{"formula": "Zn2SSe", "sg": "P-4m2", "xc": "hybrid DFT (HSE06)", "calculated E_g (direct) [eV]": 2.678}
{"formula": "monoclinic TlAlCl2F4", "sg": "#12", "case": "in the TlGaCl2F4 lattice", "xc": "TASK", "calculated E_g (direct) [eV]": 2.734}
{"formula": "Al3BP4", "sg": "Amm2", "xc": "HISS", "calculated E_g (direct) [eV]": 2.160}
{"formula": "Ca2PdSe", "sg": "R-3m", "xc": "B1WC", "calculated E_g (direct) [eV]": 0.907}
{"formula": "SiCl3", "sg": "R-3", "case": "at 2 GPa", "xc": "HSE06+D3", "calculated E_g (direct) [eV]": 6.442}
{"formula": "rhombohedral NaBiSe2", "sg": "#166", "xc": "hybrid DFT (HSE06)", "calculated E_g (direct) [eV]": 1.896}
{"formula": "Ruddlesden-Popper Sr2TiO4", "sg": "I4/mmm", "xc": "HISS", "calculated E_g (direct) [eV]": 4.441}
{"formula": "monoclinic Sr2LaTaO6", "sg": "#12", "xc": "DFT (PBEsol)", "calculated E_g (direct) [eV]": 3.869}
{"formula": "tetragonal SiC", "sg": "#136", "case": "uniaxial strain ∥ [100]: -3%, transverse dimensions constant", "xc": "hybrid DFT (HSE06)", "calculated E_g (direct) [eV]": 3.572, "measured": "unstrained SiC (3C, F-43m): smallest direct gap = 6.0 eV (298 K)"}
{"formula": "rhombohedral Mg2Hg2Se3Te", "sg": "#160", "case": "(11-20) plane strained biaxially by +2%, remaining dimensions unchanged", "xc": "hybrid DFT (HSE06)", "calculated E_g (direct) [eV]": 0.698, "energy relative to the unstrained structure [meV/atom]": 7.412, "direction-averaged in-plane stress σ_ip (positive for tension) [GPa]": 1.933}
{"formula": "rhombohedral SrThCl6", "sg": "#148", "xc": "PBEsol+SOC", "calculated E_g (direct) [eV]": 4.509}
{"formula": "RbHS", "sg": "I4mm", "xc": "PBE0", "calculated E_g (direct) [eV]": 4.616}
{"formula": "trigonal AgC2N3", "case": "under +6.75% shear between [0001] and [11-20]", "xc": "PBEsol+D3", "calculated E_g (direct) [eV]": 3.180}
{"formula": "tetragonal LiKAl2S4", "sg": "#82", "xc": "DSH", "calculated E_g (direct) [eV]": 5.697}
{"formula": "tetragonal InAlP2", "sg": "#122", "case": "(001) in-plane biaxial strain of -1.5%", "xc": "DFT (PBEsol)", "calculated E_g (direct) [eV]": 1.641, "measured": "In0.5Al0.5P (zincblende random alloy, F-43m): smallest direct gap = 2.6 eV (film, low-temperature optical absorption)"}
{"formula": "trigonal In2GaN3", "sg": "#164", "case": "uniaxial strain ∥ [0001]: +1.5%, transverse dimensions constant", "xc": "TASK", "calculated E_g (direct) [eV]": 1.362}
{"formula": "orthorhombic Mg2Be3S4Se", "sg": "#44", "xc": "hybrid DFT (HSE06)", "calculated E_g (direct) [eV]": 3.628}
{"formula": "zinc-blende ZnS", "sg": "F-43m", "case": "-0.8% biaxial strain in the (110) plane", "xc": "GW (G0W0 from r²SCAN)", "calculated E_g (direct) [eV]": 3.609, "measured": "unstrained ZnS (sphalerite, F-43m): band gap = 3.67 eV"}
{"formula": "α-GeTe", "sg": "R3m", "xc": "hybrid DFT (HSE06)", "calculated E_g (direct) [eV]": 1.067}
{"formula": "tetragonal NaScGeO4", "sg": "#82", "xc": "evGW0@PBEsol", "calculated E_g (direct) [eV]": 6.691}
{"formula": "monoclinic RhBr3", "sg": "#12", "xc": "rVV10", "calculated E_g (direct) [eV]": 1.118}
{"formula": "orthorhombic Bi2S2Se", "sg": "#71", "xc": "hybrid DFT (HSE06)", "calculated E_g (direct) [eV]": 1.427}
{"formula": "trigonal Rb2TiCl6", "sg": "#164", "case": "in the Cs2TiCl6 lattice", "xc": "hybrid DFT (HSE06)", "calculated E_g (direct) [eV]": 3.501}
{"formula": "trigonal CsLiTiF6", "sg": "#149", "xc": "DFT (PBEsol)", "calculated E_g (direct) [eV]": 4.958}
{"formula": "tetragonal AgIn5S8", "sg": "#111", "xc": "SCAN", "calculated E_g (direct) [eV]": 1.171}
{"formula": "NaCdIrH6", "sg": "F-43m", "case": "at 5 GPa", "xc": "HISS+SOC", "calculated E_g (direct) [eV]": 5.577}
{"formula": "rhombohedral Ag2SiTeO6", "sg": "#146", "xc": "hybrid DFT (HSE06)", "calculated E_g (direct) [eV]": 2.489}
{"formula": "orthorhombic In2Ga4PAs5", "sg": "#25", "case": "under uniaxial strain of -2.4% in the [001] direction", "xc": "GW (G0W0 from r²SCAN)", "calculated E_g (direct) [eV]": 1.121}
{"formula": "trigonal MgHgZnSe3", "sg": "#156", "xc": "DFT (r2SCAN)", "calculated E_g (direct) [eV]": 0.736}
{"formula": "SrBiAsO6", "sg": "P312", "case": "-1.2% biaxial strain in the (0001) plane", "xc": "hybrid DFT (HSE06)", "calculated E_g (direct) [eV]": 3.710, "energy relative to the unstrained structure [meV/atom]": 3.931, "direction-averaged in-plane stress σ_ip (positive for tension) [GPa]": -3.747}
{"formula": "tetragonal BeCd4S5", "sg": "#82", "case": "P = 2 GPa", "xc": "hybrid DFT (HSE06)", "calculated E_g (direct) [eV]": 2.681}
{"formula": "tetragonal In2CdF4", "sg": "#139", "xc": "hybrid DFT (HSE06)", "calculated E_g (direct) [eV]": 2.172}